First-principles data

- Cu2MgSiS4 in P-3m1: MACE-MPA-0 (machine-learned potential) (remark: without LO-TO splitting) ω$_{max}$(Γ) 450 1/cm
- anti-Ruddlesden-Popper Sr$_4$Sb$_2$O in I4/mmm: DFT (r2SCAN) (remark: without LO-TO splitting) ω$_{max}$(Γ) 303 1/cm
- ordered Ni$_2$In$_{0.5}$Ga$_{0.5}$ in P$\bar{6}$m2: MACE-MPA-0 (machine-learned potential) (remark: without LO-TO splitting) ω$_{max}$(Γ) 267 1/cm
- Ga2AlAs3 in P3m1, +2.4% biaxial strain in the (0001) plane: GFN1-xTB (tight binding) (remark: without LO-TO splitting) ω$_{max}$(Γ) 321 1/cm
- 1T-HfSe2 in P-3m1: optB88-vdW (remark: without LO-TO splitting) ω$_{max}$(Γ) 211 1/cm
- Co1 Fe1 Mn1 Ni1 in Pmmm: DFT (PBEsol) (remark: without LO-TO splitting) ω$_{max}$(Γ) 307 1/cm
- WNb3C2N2 in Pm: MACE-MPA-0 (machine-learned potential) (remark: without LO-TO splitting) ω$_{max}$(Γ) 546 1/cm
- gamma-triphosphorus pentanitride, -3.6% strain applied along the [001] axis: DFT (PBEsol) (remark: without LO-TO splitting) ω$_{max}$(Γ) 1162 1/cm
- Si5 Sn1 in P3m1, biaxially strained by -2.4% in the (0001) plane: DFT-LDA (remark: without LO-TO splitting) ω$_{max}$(Γ) 500 1/cm
- C2 Ti1 V1 in P4/mmm: DFT (PBE) (remark: without LO-TO splitting) ω$_{max}$(Γ) 669 1/cm
- B2 CoAl in Pm-3m, +1% biaxial strain in the (001) plane, other dimensions held: DFT (PBE) (remark: without LO-TO splitting) ω$_{max}$(Γ) 316 1/cm
- Au1 In1 S2 in P3m1: MACE-MPA-0 (machine-learned potential) (remark: without LO-TO splitting) ω$_{max}$(Γ) 271 1/cm
- α-titanium nitride bromide in Pmmn, -3% strain applied along the [001] axis: PBE+D3(BJ) (remark: without LO-TO splitting) ω$_{max}$(Γ) 638 1/cm
- SnSi4C5 in R3m, at 3 GPa: GFN1-xTB (tight binding) (remark: without LO-TO splitting) ω$_{max}$(Γ) 895 1/cm
- SrMg2F6 in P-3m1: DFT (PBEsol) (remark: without LO-TO splitting) ω$_{max}$(Γ) 481 1/cm
- O4 Sb1 Sc1 in Cmmm, [001]–[010] shear strain: +1.8%: DFT (PBE) (remark: without LO-TO splitting) ω$_{max}$(Γ) 731 1/cm
- In1 Li1 O1 Te1 in Pmm2: DFT (r2SCAN) (remark: doubtful: it relaxed to a cell whose proportions differ from the given one's by over 8%; without LO-TO splitting) ω$_{max}$(Γ) 439 1/cm
- Ge1 Si13 in R3m: PET-OMat-S (machine-learned potential) (remark: without LO-TO splitting) ω$_{max}$(Γ) 502 1/cm
- hexagonal hafnium diboride, biaxially strained by +2.4% in the (0001) plane: PW91 (remark: without LO-TO splitting) ω$_{max}$(Γ) 703 1/cm
- C1 Ca2 Hg2 Se1 in P$\bar{6}$: PET-OMat-S (machine-learned potential) (remark: without LO-TO splitting) ω$_{max}$(Γ) 302 1/cm
- Sb2 Se1 Te2, 2D sheet, biaxial strain ε$_∥$ = +4.8%: WC (remark: without LO-TO splitting) ω$_{max}$(Γ) 169 1/cm
- AlB2-type tungsten diboride: PET-OMat-S (machine-learned potential) (remark: without LO-TO splitting) ω$_{max}$(Γ) 813 1/cm
- Al8 Co2 Ta1 Ti1 in Imm2: PET-OMat-S (machine-learned potential) (remark: without LO-TO splitting) ω$_{max}$(Γ) 443 1/cm
- ordered In$_{0.5}$Al$_{0.5}$Sb in P$\bar{4}$m2, under 4 GPa: DFT (PBEsol) (remark: without LO-TO splitting) ω$_{max}$(Γ) 330 1/cm
- 3R-WS2 in R3m: r²SCAN+D3(BJ) (remark: without LO-TO splitting) ω$_{max}$(Γ) 439 1/cm [experimental value: WS2 (P63/mmc): highest zone-centre phonon 438 cm⁻¹ (at 300 K, by infrared reflectance, on a pressed pellet)]
- niobium dioxide, 2D sheet: SevenNet-l3i5 (machine-learned potential) (remark: without LO-TO splitting) ω$_{max}$(Γ) 685 1/cm
- boron subphosphide in R$\bar{3}$m: DFT (r2SCAN) (remark: without LO-TO splitting) ω$_{max}$(Γ) 1064 1/cm
- B2 TiRu in Pm$\bar{3}$m, biaxially strained by +0.8% in the (110) plane: DFT (r2SCAN) (remark: without LO-TO splitting) ω$_{max}$(Γ) 227 1/cm
- Nb$_2$CGa MAX phase: SevenNet-0 (machine-learned potential) (remark: without LO-TO splitting) ω$_{max}$(Γ) 601 1/cm
- chalcopyrite CuGaSe2 in I-42d: PET-OMat-S (machine-learned potential) (remark: without LO-TO splitting) ω$_{max}$(Γ) 230 1/cm [experimental value: highest zone-centre phonon 257 cm⁻¹ (polarised infrared reflectivity)]
- Mo1 Si6 W2 in C222, biaxially strained by -1.2% in the (100) plane: DFT (PBEsol) (remark: without LO-TO splitting) ω$_{max}$(Γ) 438 1/cm
- ordered Ge$_{0.25}$Si$_{0.75}$ in P3m1: DFT (r2SCAN) (remark: without LO-TO splitting) ω$_{max}$(Γ) 498 1/cm [experimental value: Ge0.25Si0.75 (diamond-type random alloy, Fd-3m): highest zone-centre phonon 502 cm⁻¹ (film, 300 K, Raman scattering)]